{"compound": "InTe", "space_group": "R-3m", "method": "PET-OMat-S+D3(BJ) (machine-learned potential)", "volume [Å³/atom]": 35.4, "observed": "InTe (Fm-3m): volume = 29.22 Å³/atom (diffraction)"}
{"compound": "tetragonal VAsO5", "space_group": "No. 129", "method": "HSE06+D3", "volume [Å³/atom]": 12.8, "observed": "VAsO5 (P21/c): volume = 11.92 Å³/atom (298 K, diffraction)"}
{"compound": "Ga4PAs2Sb", "space_group": "R3m", "method": "PET-OMat-S (machine-learned potential)", "volume [Å³/atom]": 24.6}
{"compound": "LaNiGe3", "space_group": "I4mm", "method": "GGA-PBEsol", "volume [Å³/atom]": 18.3}
{"compound": "tetragonal Ba2ZnGa", "space_group": "No. 123", "method": "LAK", "volume [Å³/atom]": 36.4}
{"compound": "CsCaAs", "space_group": "P4/nmm", "method": "BLYP", "volume [Å³/atom]": 39.6}
{"compound": "tetragonal BeMg2ZnTe4", "space_group": "No. 111", "method": "r²SCAN", "volume [Å³/atom]": 29.5}
{"compound": "orthorhombic Ga2AlAs3", "space_group": "No. 21", "method": "GFN1-xTB (tight binding)", "volume [Å³/atom]": 23.2}